DFT results

DFT-r2SCAN gives GaCsP [No. 12] a volume of 30 Å³/atom. DFT-r2SCAN predicts that Rh23FeNb8 [No. 123] has a volume of 14 Å³/atom. DFT-r2SCAN predicts that Ni2NdSi [No. 63] has a volume of 17 Å³/atom. DFT-r2SCAN predicts that IrNiP [No. 216] has a volume of 13 Å³/atom. r²SCAN0 predicts that CuSi23O48 [P1] has a volume of 23 Å³/atom. r²SCAN+U gives W16MgSr7O48 [No. 12] a volume of 14 Å³/atom. DFT-r2SCAN predicts that AlPt12Cr3 [No. 123] has a volume of 15 Å³/atom. HSEsol predicts that Ta3YN6 [No. 11] has a volume of 11 Å³/atom. DFT-r2SCAN predicts that Nb7TiSi8O32 [No. 121] has a volume of 11 Å³/atom. r²SCAN+rVV10 gives GaInMgS4 [No. 91] a volume of 20 Å³/atom. DFT-r2SCAN predicts that Al2Fe3B2 [No. 65] (NM calculation) has a volume of 9 Å³/atom. Measurements on Cu2ZnSnS4 (I-4) find a volume of 20.02 Å³/atom (293 K, diffraction). r²SCANh gives copper zinc tin sulfide [No. 31] a volume of 20 Å³/atom. r²SCAN+rVV10 predicts that Zr3Mg [No. 221] has a volume of 22 Å³/atom. DFT-HSE06 gives Al2CaSe4 [No. 70] a volume of 25 Å³/atom. DFT-r2SCAN gives MnNb8 [No. 139] a volume of 18 Å³/atom. DFT-r2SCAN predicts that Ni5Si [Cmmm] has a volume of 10 Å³/atom.